compound	space group	case	method	remark	result	experiment
Pb1 S2 Se1 Sn2	Cmc2<sub>1</sub>	(100) facet, film 11.3 angstroms in thickness	HISS	-	theoretical direct band gap 1.420 eV	-
Cs1 Nb1 Te4 Tl2	I-42m	-	optB88-vdW	-	theoretical direct band gap 1.673 eV	-
In1 N4 Sc3	I4/mmm	(100) facet, film 4.5 angstroms in thickness	r2SCAN	-	theoretical direct band gap 1.648 eV	-
Ge1 Sn1 Te2	Cm	(010) facet, film 6.4 angstroms in thickness	HISS	-	theoretical direct band gap 0.909 eV	-
Na3 S4 Ta1	I-42m	-	PBEsol	-	theoretical direct band gap 2.981 eV	-
In4GaAs3Sb2	Cm	-	N12-SX	-	theoretical direct band gap 0.182 eV	-
In2 Sb4 Te9	Cm	2D form, 2 ML	HSE06+D3	-	theoretical direct band gap 0.733 eV; m<sub>h</sub>* (harmonic average over directions) 0.396 m0	-
Mn1 O4 Rb1	Pnma	(001) facet, film 3.8 angstroms in thickness	optPBE-vdW	-	theoretical direct band gap 2.394 eV	-
SrCa2N2	P-3m1	-	HSE06	-	theoretical direct band gap 2.933 eV	-
Ca1 O6 S2	R3	2D form, 1 monolayer	HISS	-	theoretical direct band gap 8.449 eV	-
H1 N1 Sr2	R-3m	-	HSE06	-	theoretical direct band gap 2.719 eV	-
Al1 In4 N5	Cm	(010) facet, film 6.9 angstroms in thickness	HISS	-	theoretical direct band gap 2.179 eV	-
Cl4 Cs2 Yb1	I4/mmm	(100) facet, film 10.6 angstroms in thickness	HISS	-	theoretical direct band gap 3.283 eV	-
Mo1 S2 Se2 W1	C2/m	2D form, 3 ML	rev-vdW-DF2	-	theoretical direct band gap 1.573 eV	Mo1 S2 Se2 W1 (alloy, P63/mmc): optical gap 1.74 eV (nanostructure, UV-Vis absorbance)
Hg1 S2 Zn1	R3m	(11-20) facet, film 4.0 angstroms in thickness	HSE06	-	theoretical direct band gap 2.889 eV	-
Ba2 Cd1 O6 Te1	Fm-3m	(110) facet, film 11.8 angstroms in thickness	HISS+SOC	-	theoretical direct band gap 3.406 eV	bulk Ba2 Cd1 O6 Te1 (I4/m): band gap 3.3 eV (powder, diffuse reflectance)
As1 K1 O6 Se1	P312	(11-20) facet, film 7.3 angstroms in thickness	HSE12s	-	theoretical direct band gap 4.583 eV	-
Mo1 Te2	P6<sub>3</sub>mc	2D form, 1 monolayer	HSE06	-	theoretical direct band gap 1.520 eV	bulk Mo1 Te2 (P63/mmc): smallest direct gap 1.03 eV (room-temperature photoluminescence)
In2 S4 Zn1	R3m	-	HSE12	-	theoretical direct band gap 1.398 eV	In2 S4 Zn1 (hexagonal, P63mc): band gap 2.5 eV (powder, 300 K, UV-Vis diffuse reflectance)
Cs2 Na1 O4 V1	P2<sub>1</sub>/m	(010) facet, film 9.2 angstroms in thickness	HSE03+SOC	-	theoretical direct band gap 4.609 eV	-
Ge1 Si1	C2	(100) facet, H-capped slab of thickness 12.3 Å	HSE06	-	theoretical direct band gap 2.063 eV	-
Ca1 F6 Ti1	Fm-3m	(110) facet, film 11.6 angstroms in thickness	HSE12s	-	theoretical direct band gap 6.487 eV	-
Au1 Sb1 Sn1 Te3	P2<sub>1</sub>/m	(010) facet, film 6.4 angstroms in thickness	HISS	-	theoretical direct band gap 1.013 eV	-
As2 O6 Ra1	P-31m	(10-11) facet, film 10.4 angstroms in thickness	HISS	-	theoretical direct band gap 5.794 eV	-
Ca2 O7 Ta2	C2/m	(110) facet, film 5.4 angstroms in thickness	HSE12+SOC	-	theoretical direct band gap 5.893 eV	-
O4 W1 Zn2	C2/c	(001) facet, film 6.5 angstroms in thickness	r2SCAN	doubtful: the cells may differ in a second way, such as a distortion that only some of them made, so their differences needn't come from the stated change	theoretical direct band gap 2.005 eV	-
Br2 Ca1 Hg1	R-3m	-	optB88-vdW	-	theoretical direct band gap 3.712 eV	-
Bi1 Na2 Rb1	Fm-3m	-	HISS	-	theoretical direct band gap 0.696 eV	-
Hg2 S1 Te2 Zn1	I-4m2	(100) facet, film 8.7 angstroms in thickness	mBEEF	-	theoretical direct band gap 0.774 eV	-
Sb1 Se3 Si1	R-3	2D form, 2 ML	r2SCAN+D3(BJ)	-	theoretical direct band gap 1.283 eV	-
Al1 B5 N6	C2	(100) facet, film 11.9 angstroms in thickness	r2SCAN	doubtful: the cell isn't fully relaxed	theoretical direct band gap 2.657 eV	-
Sb6STe8	Cm	sheet, 1 layer	r2SCAN+D3(BJ)	-	theoretical direct band gap 0.974 eV	-